Sb2SeS2 [P21] / r²SCAN+rVV10 / E_form: -0.3 eV/atom
MoO(PO4) [Cc] / r²SCAN+U / V/N: 12 A^3/atom; vs experiment: volume 12.23 Å³/atom (300 K, diffraction)
α-TiNI [Pmmn] / r2SCAN meta-GGA / net spin moment: 0.0 μB per atom
elpasolite Cs2NaLuCl6 [Fm-3m], start: HSE06 / GW (G0W0 from HSE06) / theoretical electronic band gap: 8.8 eV
KNaPdC2 [P21/m] / r2SCAN meta-GGA / V/N: 21 A^3/atom
sodium oxide (Na2O2) [Immm] / r2SCAN meta-GGA / E_form: -1.2 eV/atom; vs experiment: Na2O2 (P-62m): formation enthalpy -510.9 kJ/mol (298 K)
Co7PN [F-43m] / DFT (PBE) / net spin moment: 0.9 μB per atom
NiBe3 intermetallic [I4/mmm], no spin / r2SCAN meta-GGA / V/N: 8 A^3/atom
potassium iron oxide (KFeO2) [Pna21] / r²SCAN+U+rVV10 / V/N: 16 A^3/atom; vs experiment: KFeO2 (Pbca): volume 15.55 Å³/atom (diffraction)
hafnium titanium iridium silicide (Hf9TiIr3Si) [P63/mmc] / the learned potential PET-MAD, at its own relaxed structure and not DFT's / volume V after geometry optimisation with a machine-learned force field: 19.22 A^3/atom / MLFF-predicted E_form after MLFF relaxation: -0.629 eV/atom / MLIP energy above competing phases (MLIP-relaxed structures): 72 meV atom⁻¹
CsLiCdSe2 [P42/mmc] / r2SCAN meta-GGA / mass density: 4.73 g cm⁻³ / cohesive energy Ec: 2.93 eV/atom
cesium selenide (Cs8Se3) [Pm-3m] / r²SCAN+rVV10 / V/N: 56 A^3/atom